First-principles data

Q: What does PET-OMAD-S (machine-learned potential) give for Ti2Pt2SiGe (space group P-4m2) (-3.6% uniaxial strain along [100])?
A: The volume per atom is 16.7 Å3/atom.

Q: What does GGA-PBEsol give for chalcopyrite CuInSe2 (space group I-42d)?
A: The volume per atom is 24.1 Å3/atom.
In the lab, it shows a volume of 24.29 Å³/atom (diffraction).

Task: estimate the PET-OMat-S (machine-learned potential) result for Pd<sub>3</sub>Co<sub>3</sub>FeMn (space group Pmmm, orthorhombic).
Answer: volume per atom 13.1 Å3/atom

Task: estimate the MACE-MPA-0 (machine-learned potential) result for In<sub>2</sub>ZnCoLi<sub>4</sub> (space group R3m, rhombohedral).
Answer: volume per atom 16.1 Å3/atom

Task: estimate the SevenNet-0 (machine-learned potential) result for Co3Pt2Ni3 (space group Pm).
Answer: volume per atom 12.4 Å3/atom

Task: estimate the GGA-PBE result for Co<sub>3</sub>Fe<sub>5</sub> (space group Cmmm, orthorhombic).
Answer: volume per atom 11.5 Å3/atom

Task: estimate the PET-MAD-S 1.6 (machine-learned potential) result for Cu3Au-type Cu<sub>3</sub>Pd.
Answer: volume per atom 12.4 Å3/atom
In the lab, it shows a volume of 12.56 Å³/atom (diffraction).

Task: estimate the GGA-PBEsol result for Zn<sub>3</sub>Pt<sub>3</sub>Sb<sub>2</sub> (space group Pmm2, orthorhombic) (pressure: 4 GPa).
Answer: volume per atom 16.4 Å3/atom

Q: What does PET-OMat-S (machine-learned potential) give for ZnCd<sub>7</sub>S<sub>8</sub> (space group P3m1, trigonal)?
A: The volume per atom is 25.4 Å3/atom.

Q: What does PET-OMat-S (machine-learned potential) give for PdCo<sub>3</sub> (space group R-3m, rhombohedral) (-2% (0001) biaxial strain)?
A: The volume per atom is 11.8 Å3/atom.

Task: estimate the GGA-PBEsol result for hcp columbium (space group P6<sub>3</sub>/mmc, hexagonal).
Answer: volume per atom 18.0 Å3/atom
In experiments on Nb (Im-3m), the volume is 17.98 Å³/atom (diffraction).

Task: estimate the GGA-PBEsol result for InScN<sub>2</sub> (space group P4/mmm, tetragonal) (+1% axial strain in the [001] direction).
Answer: volume per atom 12.2 Å3/atom

Q: What does PBE+D3(BJ) give for WSSe (space group P3m1, trigonal)?
A: The volume per atom is 18.6 Å3/atom.

Q: What does GGA-PBE give for ZrHfGe<sub>2</sub>O<sub>8</sub> (space group I-4, tetragonal) (-0.75% (001) biaxial strain)?
A: The volume per atom is 10.6 Å3/atom.

Q: What does GGA-PBE give for Ti<sub>3</sub>ZrSi<sub>3</sub>Ge (space group Pm, monoclinic) (-1.5% (010) biaxial strain)?
A: The volume per atom is 15.8 Å3/atom.

Task: estimate the PET-OMat-S (machine-learned potential) result for low cristobalite (silicon(IV) oxide).
Answer: volume per atom 15.3 Å3/atom
Measurements on SiO2 (P41212) find a volume of 14.27 Å³/atom (296 K, diffraction).

Task: estimate the vdW-DF-cx result for BCT-zinc monoxide (+2% (001) biaxial strain).
Answer: volume per atom 12.8 Å3/atom
Measurements on unstrained ZnO (P63mc) find a volume of 11.90 Å³/atom (293 K, diffraction).

Q: What does r²SCAN give for Ti<sub>4</sub>CN<sub>3</sub> (space group Pmmm, orthorhombic) (pressure: 3 GPa)?
A: The volume per atom is 9.5 Å3/atom.

Q: What does GGA-PBEsol give for ZnSO4 (space group Pnma) (+1.6% uniaxial strain along [010])?
A: The volume per atom is 11.5 Å3/atom.
In experiments on unstrained ZnSO4 (Pnma), the volume is 11.48 Å³/atom (diffraction).

Task: estimate the GGA-PBE result for WTiCAl (space group R3m).
Answer: volume per atom 13.7 Å3/atom

Task: estimate the r²SCAN result for hexagonal tripotassium antimonide.
Answer: volume per atom 43.0 Å3/atom
Experimentally, K3Sb (P63/mmc) has a volume of 42.02 Å³/atom (diffraction).

Task: estimate the PET-OMAD-S (machine-learned potential) result for Cd4S2SeTe (space group Pm) (at 1.5 GPa).
Answer: volume per atom 27.0 Å3/atom

Q: What does r²SCAN give for Mg<sub>2</sub>CaSb<sub>2</sub> (space group P-3m1, trigonal)?
A: The volume per atom is 28.5 Å3/atom.
In the lab, it shows a volume of 28.51 Å³/atom (diffraction).

Task: estimate the GGA-PBE result for face-centered cubic copper.
Answer: volume per atom 11.9 Å3/atom
Measurements on it find a volume of 11.81 Å³/atom (diffraction).

Q: What does r²SCAN give for C15 Mo<sub>2</sub>Hf (+1% axial strain in the [110] direction)?
A: The volume per atom is 18.0 Å3/atom.
Measurements on unstrained Mo2Hf (Fd-3m) find a volume of 17.90 Å³/atom (diffraction).

Task: estimate the PBE+D3(BJ) result for TaSSe (space group P-6m2).
Answer: volume per atom 20.1 Å3/atom

Q: What does MACE-MPA-0 (machine-learned potential) give for Co<sub>8</sub>Mo<sub>2</sub>NbTa (space group P3m1, trigonal)?
A: The volume per atom is 12.5 Å3/atom.

Task: estimate the GGA-PBE result for Ni<sub>2</sub>Zr<sub>3</sub>CoSi<sub>3</sub> (space group P3m1, trigonal).
Answer: volume per atom 16.8 Å3/atom

Task: estimate the MACE-MPA-0 (machine-learned potential) result for TiSi<sub>2</sub>O<sub>6</sub> (space group C2, monoclinic) (-2% axial strain in the [010] direction).
Answer: volume per atom 15.0 Å3/atom

Q: What does GGA-PBEsol give for HgZnMgTe<sub>3</sub> (space group Imm2, orthorhombic) (+1% (001) biaxial strain)?
A: The volume per atom is 32.0 Å3/atom.

Task: estimate the PET-MAD-S 1.6 (machine-learned potential) result for GaInPSb (space group P3m1, trigonal) (pressure: 1.5 GPa).
Answer: volume per atom 26.5 Å3/atom

Task: estimate the LDA result for Sn<sub>2</sub>Cu<sub>3</sub>Ni<sub>3</sub> (space group R3m, rhombohedral) (pressure: 3 GPa).
Answer: volume per atom 12.6 Å3/atom